Computed values

With MS-B86bl, we obtain for AuPd2V (Cmcm) (remark: not the ground state) a density of states within about 0.2 eV of the Fermi level of 0.766 states/eV per atom, a spin polarisation near the Fermi level of 64.66 % and a largest spin moment on one atom of 1.737 μB.
With revTPSS, we obtain for Co2Al3 (I4/mmm) a density of states within about 0.2 eV of the Fermi level of 0.279 states/eV per atom, a spin polarisation near the Fermi level of 61.37 % and a largest spin moment on one atom of 0.611 μB.
Calculations on Sn5AuSc (P4/mmm) (on the lattice of ScAuIn5) with r2SCAN+SOC (remark: doubtful) yield a density of states within about 0.2 eV of the Fermi level of 0.642 states/eV per atom.
Calculations on NiMgGe2 (Cmcm) with r2SCAN+rVV10 yield a density of states within about 0.2 eV of the Fermi level of 0.299 states/eV per atom.
With BEEF-vdW, we obtain for Cu4Ga (I-42m) a density of states within about 0.2 eV of the Fermi level of 0.394 states/eV per atom.
Calculations on NiPdCo (Imm2) (-0.8% biaxial strain in the (001) plane) with DFT (PBEsol) yield a density of states within about 0.2 eV of the Fermi level of 0.929 states/eV per atom, a mean Fermi velocity of 3.116 10⁵ m/s, a spin polarisation near the Fermi level of -69.78 %, a largest spin moment on one atom of 1.846 μB, a magnetocrystalline anisotropy (positive for an easy axis) of -0.012 meV/atom and a magnetocrystalline anisotropy per volume (positive for an easy axis) of -0.165 MJ/m³.
With r2SCAN meta-GGA, we obtain for Ag2Hg5V (I4/mmm) a density of states within about 0.2 eV of the Fermi level of 0.338 states/eV per atom, a spin polarisation near the Fermi level of -3.50 % and a largest spin moment on one atom of 3.095 μB.
With LDA (VWN), we obtain for Cu2RhTi (I4/mmm) (+3% uniaxial strain along [100], other dimensions held) a density of states within about 0.2 eV of the Fermi level of 0.442 states/eV per atom and a mean Fermi velocity of 3.681 10⁵ m/s.
With DFT (PBEsol), we obtain for AlPtCo5Nb (Amm2) a density of states within about 0.2 eV of the Fermi level of 1.211 states/eV per atom, a spin polarisation near the Fermi level of -52.54 %, a largest spin moment on one atom of 1.101 μB, a magnetocrystalline anisotropy (positive for an easy axis) of 0.131 meV/atom, a magnetocrystalline anisotropy per volume (positive for an easy axis) of 1.747 MJ/m³ and an orbital moment of the most magnetic element of 0.047 μB.
Measurements on CdGeAs2 (I-42d) find a shear modulus of 29.5 GPa and a Young's modulus of 74 GPa. Calculations on CdGeAs2 (P-4m2) with r2SCAN meta-GGA yield a density of states within about 0.2 eV of the Fermi level of 0.125 states/eV per atom, a shear modulus (Hill average) of 25.99 GPa, a Young's modulus (Hill average) of 68.19 GPa, an elastic constant C11 of 92.40 GPa, an elastic constant C12 of 36.58 GPa and an elastic constant C13 of 47.62 GPa.
Calculations on TiSe (Pnma) (+1.6% uniaxial strain along [001]) with TM yield a density of states within about 0.2 eV of the Fermi level of 0.570 states/eV per atom.
With r2SCAN-L, we obtain for Al2Ga2Lu (I4/mmm) (+2% biaxial strain in the (001) plane, other dimensions held) a density of states within about 0.2 eV of the Fermi level of 0.426 states/eV per atom, an energy relative to the unstrained cell of 6.759 meV/atom and a mean in-plane stress, positive in tension of 3.318 GPa.
Calculations on AuNb8 (I4/mmm) (+2% biaxial strain in the (001) plane, other dimensions held) with r2SCAN+SOC yield a density of states within about 0.2 eV of the Fermi level of 0.892 states/eV per atom.
Calculations on Co6BSiGe (P-6) (no spin) with r2SCAN meta-GGA yield a density of states within about 0.2 eV of the Fermi level of 1.529 states/eV per atom and an energy relative to the ferromagnetic start of 190.2 meV per Co atom.
With WC, we obtain for orthorhombic Cu3Ge a density of states within about 0.2 eV of the Fermi level of 0.276 states/eV per atom.
With HSE06 hybrid DFT, we obtain for Ga4La5 (C2/m) (on the lattice of La5Si4) a density of states within about 0.2 eV of the Fermi level of 0.611 states/eV per atom.
Calculations on FePdS2 (P-6m2) with r2SCAN meta-GGA yield a density of states within about 0.2 eV of the Fermi level of 0.549 states/eV per atom, a mean Fermi velocity of 3.862 10⁵ m/s, a spin polarisation near the Fermi level of 29.50 % and a largest spin moment on one atom of 2.585 μB.
With r2SCAN meta-GGA, we obtain for LaYSbBi (R3m) (+2% uniaxial strain along [11-20], other dimensions held) a density of states within about 0.2 eV of the Fermi level of 0.101 states/eV per atom, an energy relative to the unstrained cell of 3.971 meV/atom and a uniaxial stress, positive in tension of 1.887 GPa.
With DFT (PBEsol), we obtain for Pt3Fe3V2 (Pmmm) (remark: doubtful) a density of states within about 0.2 eV of the Fermi level of 0.606 states/eV per atom, a spin polarisation near the Fermi level of -71.95 % and a largest spin moment on one atom of 2.491 μB.
With BEEF-vdW, we obtain for AlV5 (C2/m) (on the lattice of Cr5Al) a density of states within about 0.2 eV of the Fermi level of 1.351 states/eV per atom.
Calculations on GaNi5Se2 (I4/mmm) with r2SCAN+rVV10 yield a density of states within about 0.2 eV of the Fermi level of 0.508 states/eV per atom.
With DFT (PBEsol), we obtain for La3Fe2Ge4 (C2/m) (+1.2% shear strain between [100] and [010]) a density of states within about 0.2 eV of the Fermi level of 0.855 states/eV per atom, a spin polarisation near the Fermi level of -12.49 %, a largest spin moment on one atom of 0.388 μB, an energy relative to the unstrained cell of 0.622 meV/atom and a shear stress of 0.807 GPa.
With DFT (PBEsol), we obtain for Pd3Se2 (Cmcm) (on the lattice of Ni3Se2) a density of states within about 0.2 eV of the Fermi level of 0.496 states/eV per atom.
With DFT (PBEsol), we obtain for V2GaC (P63/mmc) (-2.4% biaxial strain in the (10-10) plane) a density of states within about 0.2 eV of the Fermi level of 0.549 states/eV per atom, an energy relative to the unstrained cell of 18.12 meV/atom and a mean in-plane stress, positive in tension of -10.71 GPa.
With DFT (PBEsol), we obtain for RuBaGeO6 (P312) a density of states within about 0.2 eV of the Fermi level of 0.584 states/eV per atom, a spin polarisation near the Fermi level of 45.27 % and a largest spin moment on one atom of 0.717 μB.
Calculations on Co7V3 (C2/m) (-1% biaxial strain in the (100) plane) with SCAN+rVV10 yield a density of states within about 0.2 eV of the Fermi level of 0.817 states/eV per atom.
With DFT (PBEsol), we obtain for GaRuMg2 (P6_3/mmc) a density of states within about 0.2 eV of the Fermi level of 0.512 states/eV per atom.
With r2SCAN meta-GGA, we obtain for Al6CuAgCo2 (P3m1) a density of states within about 0.2 eV of the Fermi level of 0.344 states/eV per atom.
With vdW-DF-cx, we obtain for PtVS3Se (Pm) (on the lattice of SnPtS3Se) a density of states within about 0.2 eV of the Fermi level of 0.585 states/eV per atom, a spin polarisation near the Fermi level of 73.64 % and a largest spin moment on one atom of 1.346 μB.
Calculations on Zr3W2N5 (P-6m2) with DFT (PBEsol) yield a density of states within about 0.2 eV of the Fermi level of 0.254 states/eV per atom.
Calculations on PdRh (I4_1/amd) with LAK yield a density of states within about 0.2 eV of the Fermi level of 1.625 states/eV per atom and a mean Fermi velocity of 3.048 10⁵ m/s.
With DFT-LDA, we obtain for ZrSn2S4Te2 (P-3m1) (at 8 GPa) a density of states within about 0.2 eV of the Fermi level of 0.396 states/eV per atom.